First-principles data

NiCuIn4 in P4/mmm, No. 123, (101) facet, 14.3 Å thick film | PBEsol (remark: doubtful) | density of states N(E) averaged over approximately EF ± 0.2 eV: 0.470 states/eV per atom
MnAlSi in P4/nmm, No. 129, (001) facet, 17.1 Å thick film | v2-sregTM | work function: 4.76 eV
Ta5Ti3Si8 in Cm | HSE06 | formation energy per atom: -0.63 eV per atom
NbGeTe4 in Cmc21, No. 36, freestanding sheet, 1 monolayer | r2SCAN | work function: 4.48 eV
Bi3AsTe3 in P21/m, No. 11, (010) facet, 8.6 Å thick film | BLYP | VBM depth below vacuum: 4.38 eV
RbK2H2F in I4/mmm, No. 139, (110) facet, 11.2 Å thick film | HSE06 | film thickness (nucleus to nucleus): 8.583 Å | shortest interatomic distance: 2.769 Å
Zn2SeTe in I-42d, No. 122, (110) facet, 6.2 Å thick film | N12-SX | theoretical direct band gap: 2.721 eV; vs measured: bulk ZnSe0.5Te0.5 (alloy, F-43m): band gap 2.12 eV
Ba3RhC3N3 in P63/m, (0001) surface, 5.7 Å film | HISS | electron affinity χ: 1.40 eV
dihafnium nitride (Hf2N) in Pnnm, No. 58 | SevenNet-0 (machine-learned potential) | average volume per atom: 15.4 Å^3/atom
Mg2Pb3S4Se in R-3m, No. 166 | PET-MAD-S 1.6 (machine-learned potential) | VRH shear modulus G: 32.51 GPa | Hill-averaged Young's modulus: 82.73 GPa | single-crystal elastic constant C11: 93.79 GPa | single-crystal elastic constant C12: 38.34 GPa | single-crystal elastic constant C13: 43.72 GPa | single-crystal elastic constant C33: 108.7 GPa
Zr2NiSi2 in C2/m, No. 12, In_Si defect (4-fold site), sublattice concentration 1/12 | PBEsol | ΔE_sub: 2.09 eV
Ga2B3P5 in Cm, No. 8 | r2SCAN | average volume per atom: 14.7 Å^3/atom
SnSi5C4Ge2 in Pm, No. 6, neutral V_Si defect (site 2 of 5), pure-element reservoirs, 24-atom supercell | HSE06 (remark: doubtful: it includes the strain energy of another functional's geometry) | energy of formation: 0.01 eV
ZrSn3Te7S in Pm, No. 6 | HSE06+D3(BJ) (remark: doubtful: it includes the strain energy of another functional's geometry) | E_mix (ref. ZrSn3S8 and ZrSn3Te8, both P2/m): 16.63 meV atom⁻¹
Ga2Te2S3 in C2/m, No. 12 | revM06 (remark: doubtful: it includes the strain energy of another functional's geometry) | E_mix (ref. Ga2Te5 and Ga2S5, both C2/m): 6.200 meV atom⁻¹
InAl2P2As in P63mc, No. 186, Ge_As defect, sublattice concentration 1/8 | LDA (remark: doubtful: the moment doesn't fit the electron count, so bands are partly filled on this k-mesh) | net spin magnetization integrated over the cell: 0.552 μ_B | largest single-site spin moment (m_max): 0.196 μ_B
Sr2Ag4ZnSn3 in P-4m2, No. 115, neutral V_Ag defect (site 3 of 3), supercell of 30 atoms | optB88-vdW | density of states N(E) averaged over approximately EF ± 0.4 eV: 0.467 states/eV per atom
Pt2NiCuAl2 in R3m, No. 160, neutral V_Cu defect, supercell of 24 atoms | r2SCAN | density of states N(E) averaged over approximately EF ± 0.4 eV: 0.520 states/eV per atom
ScGeO in P4/nmm, No. 129, (100) facet, 9.2 Å thick film | vdW-DF-C09 | density of states N(E) averaged over approximately EF ± 0.2 eV: 0.169 states/eV per atom
Y2TeSe2 in C2/m | mBEEF | CBM effective mass: 0.44 m₀
α-Sr2VO4 in I4/mmm, No. 139 | PBEsol | theoretical bandgap energy: 0.00 eV; vs measured: Sr2VO4 (I4/mmm): band gap 0.2 eV (film, optical conductivity)
SrPb2Se3 in C2/m, No. 12 | HSE06 | lattice parameter a: 7.608 Å | lattice constant b: 4.393 Å | length of lattice vector c: 10.78 Å | density ρ: 6.814 g cm⁻³ | avg. NN distance rNN: 3.104 Å | mean nearest-neighbour (NN) distance of selenium for a coordination number of 6: 3.108 Å
FeCo2PdN in P2/m, No. 10, As_N defect, sublattice concentration 1/6 | LDA | density of states N(E) averaged over approximately EF ± 0.4 eV: 1.077 states/eV per atom | spin polarization ratio near the Fermi energy: -48.06 % | net spin magnetization integrated over the cell: 31.16 μ_B | largest single-site spin moment (m_max): 2.596 μ_B
cobalt phosphosulphide (CoPS) in Pca21, No. 29, (100) facet, 8.0 Å thick film | PBEsol | theoretical bandgap energy: 0.00 eV; vs measured: bulk CoPS (pyrite-type derivative, tetragonal): band gap 0.4 eV (298 K)